At the PBEsol level, Ti2NiMgO6 [No. 146] shows a unit-cell edge length a of 5.019 Å, a cell parameter along the c axis of 13.75 Å, a theoretical density of 4.563 g/cm3, a mean nearest-neighbour distance of 1.900 Å, a shortest Ti–X distance (X in the first shell) of 1.866 Å and a longest center-to-vertex distance in the Ti coordination polyhedron of 2.098 Å.
At the PBE level, NiRuGe2 [No. 123] shows a unit-cell edge length a of 3.053 Å, a cell parameter along the c axis of 5.818 Å, a theoretical density of 9.341 g/cm3, a mean nearest-neighbour distance of 2.587 Å, a shortest Ge–X distance (X in the first shell) of 2.570 Å and a longest center-to-vertex distance in the Ge coordination polyhedron of 3.053 Å.
At the PBEsol level, AlTaO4 [P-4m2] shows a unit-cell edge length a of 3.386 Å, a cell parameter along the c axis of 5.108 Å, a theoretical density of 7.710 g/cm3, a mean nearest-neighbour distance of 1.910 Å and a d_min(Al–any atom) of 1.910 Å. In experiments on AlTaO4 (alumotantite, Pbcn), the density is 7.47 g/cm³.
At the PBEsol level, Pb2ZrTiO6 [R3m] (-1% uniaxial strain along [0001]) shows a unit-cell edge length a of 5.720 Å, a cell parameter along the c axis of 14.03 Å, a theoretical density of 8.140 g/cm3, a mean nearest-neighbour distance of 2.058 Å, a shortest Pb–X distance (X in the first shell) of 2.458 Å and a longest center-to-vertex distance in the Pb coordination polyhedron of 2.496 Å.
According to PBEsol, zinc-blende cadmium sulphide [No. 216] (at 6 GPa) has a unit-cell edge length a of 5.678 Å, a theoretical density of 5.242 g/cm3, a mean nearest-neighbour distance of 2.459 Å, a shortest Cd–X distance (X in the first shell) of 2.459 Å, a longest center-to-vertex distance in the Cd coordination polyhedron of 2.459 Å and a volume change of -7.744 %. As measured, CdS (cubic, F-43m) at ambient pressure has a density of 4.82 g/cm³. As measured, CdS (β (cubic), F-43m) at ambient pressure has a = 5.818 Å.
According to PBEsol, Sn8AuPd [No. 21] (-0.75% biaxial strain in the (001) plane) has a unit-cell edge length a of 6.453 Å, a cell parameter along the b axis of 11.49 Å, a cell parameter along the c axis of 6.470 Å, a theoretical density of 8.673 g/cm3, a mean nearest-neighbour distance of 2.791 Å and a shortest Sn–X distance (X in the first shell) of 2.782 Å.
At the LDA level, Pb2TiSnO6 [P4mm] (-1.2% uniaxial strain along [001]) shows a unit-cell edge length a of 5.594 Å, a cell parameter along the c axis of 4.062 Å, a theoretical density of 8.843 g/cm3, a mean nearest-neighbour distance of 2.036 Å, a shortest Ti–X distance (X in the first shell) of 1.770 Å and a longest center-to-vertex distance in the Ti coordination polyhedron of 1.948 Å.
According to PBEsol, Al2Nb3Ti3C4 [No. 164] has a unit-cell edge length a of 3.083 Å, a cell parameter along the c axis of 18.65 Å, a theoretical density of 5.670 g/cm3, a mean nearest-neighbour distance of 2.248 Å, a shortest Ti–X distance (X in the first shell) of 2.076 Å and a longest center-to-vertex distance in the Ti coordination polyhedron of 2.180 Å.
At the PBE level, Ga8Ni13Ge [No. 12] shows a unit-cell edge length a of 9.929 Å, a cell parameter along the b axis of 7.894 Å, a cell parameter along the c axis of 8.480 Å and a β (conventional cell) of 125.3 degrees.
At the PBE level, YHF [No. 216] (at 4 GPa) shows a unit-cell edge length a of 5.335 Å, a theoretical density of 4.764 g/cm3, a mean nearest-neighbour distance of 2.310 Å, a shortest F–X distance (X in the first shell) of 2.310 Å, a longest center-to-vertex distance in the F coordination polyhedron of 2.310 Å and a volume change of -4.012 %.
According to PBE, Al3Ga2In3N8 [No. 156] (+2.4% uniaxial strain along [11-20]) has a unit-cell edge length a of 3.313 Å, a cell parameter along the c axis of 21.61 Å, a theoretical density of 5.390 g/cm3, a mean nearest-neighbour distance of 1.977 Å, a shortest Al–X distance (X in the first shell) of 1.882 Å and a longest center-to-vertex distance in the Al coordination polyhedron of 2.011 Å.
According to r2SCAN, PdCs2I6 [No. 139] has a unit-cell edge length a of 9.123 Å, a cell parameter along the c axis of 9.207 Å, a theoretical density of 4.913 g/cm3 and a mean nearest-neighbour distance of 3.000 Å. Experiment gives it a = 8.987, c = 9.24 Å (single crystal, single-crystal X-ray diffraction).
According to PBEsol, Zr2SrBaO6 [No. 38] has a unit-cell edge length a of 8.317 Å, a cell parameter along the b axis of 5.884 Å, a cell parameter along the c axis of 5.898 Å, a theoretical density of 5.792 g/cm3 and a mean nearest-neighbour distance of 2.212 Å.
According to PBEsol, HZO (HfZrO4) [No. 50] has a unit-cell edge length a of 5.050 Å, a cell parameter along the b axis of 5.153 Å, a cell parameter along the c axis of 5.047 Å, a theoretical density of 8.438 g/cm3 and a mean nearest-neighbour distance of 2.055 Å.
At the PBE+D3(BJ) level, Hf3ZrS3Se5 [P3m1] shows a unit-cell edge length a of 3.679 Å, a cell parameter along the c axis of 23.80 Å, a theoretical density of 6.653 g/cm3 and a mean nearest-neighbour distance of 2.608 Å.
According to PBEsol, ZnScInO4 [No. 160] (-0.8% biaxial strain in the (11-20) plane) has a unit-cell edge length a of 3.387 Å, a cell parameter along the c axis of 26.22 Å, a theoretical density of 5.485 g/cm3, a mean nearest-neighbour distance of 2.021 Å, a shortest O–X distance (X in the first shell) of 1.962 Å and a longest center-to-vertex distance in the O coordination polyhedron of 2.238 Å.